Zn3PtCa3 (space group P-1) | vdW-DF2 | electronic density of states near the Fermi level (within about 0.4 eV): 0.625 states/eV per atom
Ba2CuO3 (space group Immm), P substituting for Cu, 11.1% P | DFT-r2SCAN | average bond length at the dopant site (4 nearest neighbors): 1.536 Å | atomic volume change ΔΩ/Ω_0: 2.745 %
LaNi4Si2 (space group I4/mcm), (101) surface, 7.7 Å film | DFT (LDA) | theoretical energy gap: 0.00 eV
infinite-layer SrCuO2 (space group P4/mmm) | PBEsol+DMFT | maximum long-time d-shell magnetic moment in the paramagnetic phase: 0.164 μB | instantaneous d-shell moment (maximum over sites): 0.749 μB
φ-Al10Mn3, substitutional Re on the Mn site, 1-in-6 replacement | TM | electronic density of states near the Fermi level (within about 0.4 eV): 0.440 states/eV per atom | spin polarisation in the vicinity of the Fermi level: 3.69 % | net spin magnetic moment per cell: 7.099 μB | largest on-site spin moment: 1.700 μB
GaV2Ta2Ge (space group C2/m) | r2SCAN+SOC | electronic density of states near the Fermi level (within about 0.4 eV): 0.642 states/eV per atom | ΔE_mix vs. Imma TaVGa and Imma TaVGe: -19.3 meV atom⁻¹
Ru5Nb3Ti2 (space group C2/m), (100) face, film thickness 12.9 Å | DFT-PBEsol | γ_surf: 2.68 J m-2
MgZr2In (space group P4/mmm), Zn substituting for Mg, 1 in 8 | PET-OMat-S (machine-learned potential) | ΔE_sub: -0.33 eV
AlZnPtRu (space group F-43m), (110) face, film thickness 17.0 Å | DFT-r2SCAN | ⟨d_NN⟩: 2.581 Å | film thickness measured between the outermost atomic centers: 15.20 Å | shortest interatomic contact: 2.536 Å
Ag2K2GeS4 (space group Fddd), (001) face, film thickness 5.2 Å | HSE12s | theoretical energy gap: 3.56 eV
MnNi2Al4 (space group R-3m), Ag substituting for Ni, 1 in 8 | DFT-PBEsol | a: 4.070 Å | c lattice constant: 19.68 Å | average bond length at the dopant site (11 nearest neighbors): 2.670 Å | atomic volume change ΔΩ/Ω_0: 2.351 %
InGeS3, substitutional Cd on the In site in a sheet, 1-in-8 replacement | DFT-PBEsol | WF: 6.28 eV
AlInPAs (space group P1), neutral Al vacancy (next to 3 As and 1 P), 32-atom cell, chemical potentials of the pure elements | DFT (LDA) (remark: doubtful: it includes the strain energy of another functional's geometry) | defect formation enthalpy ΔH_f: 4.21 eV
Al8GaInN4P6 (space group Cm) | DFT-r2SCAN | ΔE_mix vs. R3m InAl4N2P3 and R3m GaAl4N2P3: -4.787 meV atom⁻¹
CaY2Zn2, (100) film, about 12 Å thick (on the ordered crystal's own axes), with Er for the outermost Y | DFT-PBEsol | electronic density of states near the Fermi level (within about 0.2 eV): 1.825 states/eV per atom | spin polarisation in the vicinity of the Fermi level: -46.44 % | largest on-site spin moment: 2.376 μB
IrGe (space group Pnma) | PET-OMAD-S (machine-learned potential) | formation energy per atom: -0.34 eV/atom [measured: formation enthalpy -66.21 kJ/mol (direct synthesis calorimetry)]
CuYO3 (space group Pnma), (100) face, film thickness 6.2 Å | DFT-HSE06 | theoretical energy gap: 1.77 eV
Ga2PtCa, thin (010)-oriented layer, ~10 Å thick, outermost Ca replaced by Ba | PBEsol+SOC (remark: doubtful) | electronic density of states near the Fermi level (within about 0.2 eV): 0.503 states/eV per atom
ZrGe2O6 (space group P-31m) | DFT-r2SCAN | m_h* (harmonic average over directions): 1.918 m_e
CuAu-type IrNb | DFT-PBEsol | electronic density of states near the Fermi level (within about 0.2 eV): 0.795 states/eV per atom | average v_F: 6.319 10⁵ m/s
Ga2SiS (space group I-42d) | DFT-HSE06 | formation energy per atom: -0.32 eV/atom
Zn6Au2CuTa3 (space group Cmmm) | DFT-PBEsol | K_0: 157 GPa
Cu2NiAsS4 (space group I-42m) | DFT-r2SCAN | a: 5.242 Å | c lattice constant: 10.36 Å
Ni3Fe2Mn (space group Amm2), (110) face, film thickness 7.4 Å | DFT-r2SCAN | γ_surf: 2.31 J m-2